hexagonal Li₃Bi in P6₃/mmc, No. 194 by SCAN -> ΔHf -0.58 eV per atom; vs lab value: Li3Bi (Fm-3m): formation enthalpy -55.5 kcal/mol (298 K)
rhombohedral ordered GaP₀.₅As₀.₅ in R3m, No. 160, R3m order with 38% unlike pairs by HSE06 (remark: doubtful: it includes the strain energy of another functional's geometry) -> total energy with respect to the R3m configuration with 25% unlike-atom pairs -0.024 meV per atom
tetragonal FeCo₄Ni₃ in P-4m2, No. 115 by MACE-MPA-0 (machine-learned potential) -> elastic tensor component C44 142.0 GPa, νH 0.281, longitudinal acoustic velocity (polycrystalline average) 6.157 km s⁻¹, aggregate shear-wave velocity VS 3.398 km s⁻¹, Debye temperature ΘD from the average sound velocity 505.7 K
Sc2InN3 in P-3m1, +1% biaxial strain in the (0001) plane by r2SCAN+D3(BJ) -> low-frequency dielectric constant 42.4
rhombohedral PtCoSe₂ in R-3m, No. 166 by PET-OMAD-S (machine-learned potential) -> shear modulus (VRH average) 21.80 GPa, Hill Young's modulus EH 61.25 GPa, elastic tensor component C11 96.41 GPa, elastic tensor component C12 82.48 GPa, elastic tensor component C13 100.3 GPa, elastic tensor component C33 376.9 GPa
tetragonal Ba₃ZrTi₂O₉ in P4mm, No. 99 by PBEsol -> lattice parameter along the a axis 4.059 angstrom, c lattice constant 12.14 angstrom, density ρ 6.168 g cm⁻³, average nearest-neighbour interatomic distance 2.151 angstrom
rhombohedral Sr₄ZrO₆ in R-3c, No. 167 by rigid-ion Morse (force field) -> mean atomic volume 16.3 A^3/atom
orthorhombic Cs₂TaNbO₆ in Pmm2, No. 25, -3.6% biaxial strain in the (001) plane by WC -> theoretical E_gap 1.79 eV
cubic NaIn₃ in Pm-3m, No. 221, on the lattice of NaPb3 by PBEsol (remark: doubtful) -> mean Fermi velocity ⟨vF⟩ 10.02 10⁵ m/s
orthorhombic Hf₂ZrC₃ in Cmcm, No. 63 by PBE -> longest C–X distance (X = first-shell neighbor) 2.348 angstrom
rhombohedral Ga₅AlN₆ in R3, No. 146 by MACE-MPA-0 (machine-learned potential) -> lowest zone-center optical phonon frequency (negative if imaginary) 141.3 cm-1
Mg3Na2P2S in P4/mmm, -2.4% biaxial strain in the (001) plane by PBEsol -> DOS within ~0.2 eV of EF 0.185 states/eV per atom, strain energy 9.390 meV per atom, mean in-plane normal stress in the tension-positive convention -3.368 GPa
tetragonal AlTaO₄ in I4₁/amd, No. 141 by GLLB-SC -> theoretical E_gap 6.41 eV
tetragonal BaCaZr₂O₆ in P4/mmm, No. 123 by PBEsol (remark: doubtful: it includes the strain energy of another functional's geometry) -> ΔHf -3.43 eV per atom
cubic RuPb₂TaO₆ in Fm-3m, No. 225, -3% biaxial strain in the (111) plane, other dimensions held by PBE -> net magnetic moment μ 0.10 μB per atom
tetragonal WO₃ in P4/nmm, No. 129, -1% biaxial strain in the (001) plane by PBE -> strain energy 3.666 meV per atom, mean in-plane normal stress in the tension-positive convention -4.237 GPa
orthorhombic CrCoBr₄ in Cmmm, No. 65 by PBEsol -> spin polarization near EF 99.98 %, largest single-site spin moment (m_max) 3.112 Bohr magnetons
rhombohedral GePbCSn in R3m, No. 160 by LDA -> DOS within ~0.2 eV of EF 0.281 states/eV per atom
rhombohedral TiNbCN in R3m, No. 160, on the lattice of ZrNbCN by r2SCAN -> DOS within ~0.2 eV of EF 0.401 states/eV per atom, mean Fermi velocity ⟨vF⟩ 5.441 10⁵ m/s
rhombohedral Hg₂Zn₅S₆Te in R3m, No. 160 by SevenNet-l3i5 (machine-learned potential) -> bulk modulus 58 GPa
tetragonal ScInAlN₃ in I4mm, No. 107, -1% uniaxial strain along [110] by PBEsol -> strain energy 0.958 meV per atom, applied uniaxial stress (σ > 0 for tension) -2.771 GPa
L10 NiFe in P4/mmm, No. 123, -0.8% uniaxial strain along [001] by PBEsol -> mean strain normal to the load axis 0.291 %
tetragonal BaSrHf₂O₆ in P4/mmm, No. 123 by LDA (remark: doubtful) -> mean atomic volume 13.8 A^3/atom
GdRu6GaGe5 in P6mm by PBE+U -> net magnetic moment μ 0.53 μB per atom
tetragonal AsCoO₃ in P4mm, No. 99, at 6 GPa by PBEsol -> mean atomic volume 9.9 A^3/atom
Zn2As3I in C2/c, +1.5% uniaxial strain along [010], other dimensions held by PBE -> strain energy 1.088 meV per atom, applied uniaxial stress (σ > 0 for tension) 1.095 GPa
orthorhombic AsTaSe₄ in Cmmm, No. 65 by PBE -> lowest zone-center optical phonon frequency (negative if imaginary) -95.73 cm-1
GeSn5N8 in Pm by PBE+D3(BJ) -> lowest zone-center optical phonon frequency (negative if imaginary) -101.2 cm-1
hexagonal InN in P-6m2, No. 187 by PET-MAD-S 1.6 (machine-learned potential) -> ΔHf 0.41 eV per atom; vs lab value: InN (wurtzite, P63mc): formation enthalpy -21 kJ/mol (298 K)
tetragonal SiWO₅ in I4mm, No. 107 by PBE (remark: doubtful) -> hole conductivity effective mass (directional harmonic mean) 1.390 m_e
wurtzite InAs in P63mc, +2.4% biaxial strain in the (11-20) plane by LDA (remark: without LO-TO splitting) -> ω_max(Γ) 209 cm-1; vs lab value: InAs (P63mc): highest zone-centre phonon 217.2 cm⁻¹ (nanostructure, 78 K, Raman scattering)
rhombohedral InVC₂ in R3m, No. 160, +4.5% biaxial strain in the (11-20) plane, other dimensions held by PBE -> strain energy 49.76 meV per atom, mean in-plane normal stress in the tension-positive convention 11.24 GPa